DFT results

Within DFT-r2SCAN, Au (+0.75% biaxial strain parallel to (111)) is found to have an extinction coefficient k at 193 nm of 1.293. YScAsSb (space group R3m) was studied in HISS, where its wavenumber of the lowest-lying optical phonon at the Brillouin zone centre (negative if imaginary) equals 132.5 1/cm. RhCuF6 (space group P-31c) was studied in MACE-MPA-0 (machine-learned potential), where its atomic volume equals 12.7 Å^3/atom. Within MACE-MPA-0 (machine-learned potential), AlPt6Mg5 (space group Immm) is found to have a bulk modulus of 130 GPa. Cs3PO2S2 (space group Imm2) was studied in DSH, where its calculated min. direct gap equals 5.648 eV. Within HISS, NiAg2GeSe4 (space group I-4) (opposite spins on successive (110) layers) (remark: doubtful) is found to have an atomic volume of 24.5 Å^3/atom. In experiments on unstrained Co2MnSi (Fm-3m), the volume is 11.09 Å³/atom (diffraction). Within DFT (LDA), Heusler Co2MnSi (space group Fm-3m) (-2.4% biaxial strain parallel to (001)) is found to have an atomic volume of 10.3 Å^3/atom. Within PET-OMat-S (machine-learned potential), Fe5HfB2 (space group Immm) is found to have an atomic volume of 10.9 Å^3/atom. Experiment gives HgS (cinnabar, P3121) a transverse speed of sound of 1.27 km/s. Experiment gives HgS (phase not stated) a Debye temperature of 152 K (calorimetric, extrapolated to 0 K). wurtzite HgS was studied in DFT (LDA), where its Hill-averaged shear modulus GH equals 16.92 GPa, its Young's modulus E in the Hill approximation equals 47.50 GPa, its c33 equals 100.3 GPa, its c44 equals 14.13 GPa, its S-wave velocity of the polycrystalline material equals 1.457 km/s and its ΘD (elastic) equals 169.8 K. Within DFT-HSE06, MnMgO3 (space group Cmcm) (remark: not the ground state) is found to have a total magnetic moment per atom of 0.60 μB per atom. Within PET-OMat-S (machine-learned potential), Pd9Fe2Zr (space group P4/mmm) is found to have a bulk modulus of 161 GPa. TaNiCo4 (space group F-43m) was studied in MACE-MPA-0 (machine-learned potential), where its Hill-averaged shear modulus GH equals 93.68 GPa, its Young's modulus E in the Hill approximation equals 250.2 GPa, its c11 equals 370.1 GPa, its c12 equals 194.4 GPa, its c44 equals 97.81 GPa and its VRH Poisson's ratio equals 0.335.